Simulation summary

| Crystal | Space group | Case | Functional | Magnetic moment [μ_B/atom] | experimental value |
|---|---|---|---|---|---|
| MoCo₆Ba₄O₁₆ | Fmm2 | - | r²SCAN | 0.0 | - |
| Co3PdMn2 | P3m1 | - | r²SCAN | 1.6 | - |
| Fe2Rh3B2C2 | P63/mmc | - | PBE | 0.0 | - |
| RuLaSr₂O₆ | R3̄ | -1.5% biaxial strain in the (11-20) plane | PBE0@PBE | 0.3 | - |
| FeMgSrF₆ | P3̄1c | - | PBE+U | 0.4 | - |
| HgMnPb₂O₄ | P4/mmm | at 7.5 GPa | PBE | 0.0 | - |
| MnGeS₂ | C2/m | - | LDA | 0.0 | - |
| SnCrKO₄ | Cc | - | PBE+U | 0.0 | - |
| CuBa₂S₃ | P6̄ | on the lattice of Ba2CuSe3 | PW91 | 0.2 | - |
| NiCoFe | Amm2 | +3% biaxial strain in the (001) plane | PBEsol | 1.6 | unstrained Fe0.3333Co0.3333Ni0.3333 (alloy, Fm-3m): saturation moment per atom = 1.7 μB (5 K, SQUID magnetometry) |
| ReMoTe₄ | P6̄m2 | - | r2SCAN+rVV10 | 0.2 | - |
| CuCo | C2/m | -1.6% uniaxial strain along [100] | PBE | 0.8 | - |